Computed values

formula  symmetry  case  theory  result  measured
BaCo2B2  I4/mmm  -  r²SCAN  magnetic moment 0.00 μB/atom  -
VFe3Al2  Cmmm  -  r²SCAN  incompressibility 110 GPa  -
chalcopyrite CdGeP2  I-42d  -  G0W0 with spin-orbit coupling  calculated E_gap 1.64 eV  band gap = 1.8 eV
Hf5Si4  P41212  -  r²SCAN  equilibrium crystal shape (ECS) elongation 1.05; flatness of the Wulff construction 1; percentage of total facet area from the dominant form in the equilibrium morphology 36 %; Wulff-averaged surface energy 2.05 J/m2; formation energy of a 5 nm nanoparticle -0.564 eV per atom; sphericity (Wulff construction) 0.97  -
orthorhombic LaScO3  Pnma  -  PBE0  cell volume per atom 13.2 Å3/atom  volume = 13.31 Å³/atom (diffraction)
Zn17CoW18N36  P-3m1  -  r²SCAN  incompressibility 289 GPa  -
LaAg5F8  I-4m2  -  r2SCANh  calculated lowest direct bandgap 2.46 eV; volumetric mass density 6.45 g/cm^3; E_hull (compound itself excluded from the hull) 40 meV atom⁻¹  -
LaAuZn3  Cmcm  neutral Zn vacancy, Zn-rich growth conditions  r²SCAN  ΔE_f 0.84 eV  -